{"formula": "α-As2Cd3", "sg": "I41/acd, tetragonal", "xc": "optB86b-vdW", "formation energy from the elements [eV per atom]": -0.05, "expt.": "formation enthalpy -0.08673 eV/atom (tetragonal, 298 K)"}
{"formula": "scheelite-type GeHfO4", "xc": "PET-OMAD, Reuss's bound at 300 K, on a structure that the potential relaxed and DFT didn't", "K_0 [GPa]": 218, "expt.": "bulk modulus 242 GPa (high-pressure angle-dispersive powder X-ray diffraction)"}
{"formula": "KInSe2", "sg": "C2/c", "case": "on the r2SCAN+rVV10 structure", "xc": "HSE06 with spin-orbit coupling", "calculated smallest valence-to-conduction band separation at the same k-point [eV]": 2.41, "expt.": "KInSe2 (C2/c): band gap 2.71 eV (film, UV/visible spectroscopy)"}
{"formula": "orthorhombic GaLiSe2", "sg": "Pna21, orthorhombic", "xc": "revPBE", "unit-cell parameter a [Å]": 7.031, "unit-cell edge length b [Å]": 8.452, "c [Å]": 6.729, "expt.": "a = 6.832, b = 8.237, c = 6.535 Å (diffraction, on the paper's own axes)"}
{"formula": "α-SnS", "sg": "Pnma", "xc": "r2SCAN meta-GGA", "formation energy from the elements [eV per atom]": -0.49, "expt.": "formation enthalpy -100 kJ/mol (298 K)"}
{"formula": "orthorhombic Ba2BiInSe5", "sg": "Cmc21, orthorhombic", "xc": "r2SCAN0", "average volume per atom [Å³/atom]": 30.8, "expt.": "volume 30.29 Å³/atom (293 K, diffraction)"}
{"formula": "Na2IrO3", "sg": "C2/m", "xc": "vdW-DF-cx", "remark": "without LO-TO splitting", "highest optical phonon frequency at Γ [cm⁻¹]": 538}
{"formula": "tetragonal Ba2NbO6Tb", "sg": "I4/m, tetragonal", "xc": "GGA-PBE", "unit-cell parameter a [Å]": 6.007, "c [Å]": 8.576, "expt.": "a = 5.984, c = 8.482 Å (diffraction)"}
{"formula": "Pb4Ga4GeS12", "sg": "P-421c", "case": "on the r2SCAN structure", "xc": "r2SCANh", "calculated smallest valence-to-conduction band separation at the same k-point [eV]": 3.33, "expt.": "band gap 2.28 eV (optical absorption edge)"}
{"formula": "monoclinic CsH2O4P", "sg": "P21/m, monoclinic", "xc": "HSEsol", "G (polycrystalline average) [GPa]": 11.0, "tensile modulus (isotropic) [GPa]": 28.7, "ν_iso": 0.307, "elastic stiffness c11 [GPa]": 100, "elastic stiffness c12 [GPa]": 10.5, "elastic stiffness c13 [GPa]": 11.0}
{"formula": "B2 RuGa", "sg": "Pm-3m", "xc": "rVV10", "average volume per atom [Å³/atom]": 14.2, "expt.": "volume 13.64 Å³/atom (diffraction)"}
{"formula": "orthorhombic AgTe", "sg": "Pnma, orthorhombic", "xc": "r2SCAN+rVV10", "atomization energy per atom [eV per atom]": 2.89}
{"formula": "orthorhombic Bi2PbS4", "sg": "Pnma, orthorhombic", "xc": "optB88-vdW", "G (polycrystalline average) [GPa]": 24.5, "tensile modulus (isotropic) [GPa]": 62.6, "ν_iso": 0.279, "elastic stiffness c11 [GPa]": 61.5, "elastic stiffness c12 [GPa]": 33.5, "elastic stiffness c13 [GPa]": 24.4}
{"formula": "alpha-CsCl", "sg": "Pm-3m", "xc": "B3LYP", "calculated band gap [eV]": 6.47, "expt.": "band gap 8.3 eV"}
{"formula": "Ba3Gd2P4S16", "sg": "Pbcn", "xc": "GGA-PBE", "calculated smallest valence-to-conduction band separation at the same k-point [eV]": 1.50}
{"formula": "TiAl3-type Pt3V", "xc": "HSE06 hybrid DFT", "unit-cell parameter a [Å]": 3.885, "c [Å]": 7.886, "expt.": "a = 3.846, c = 7.796 Å"}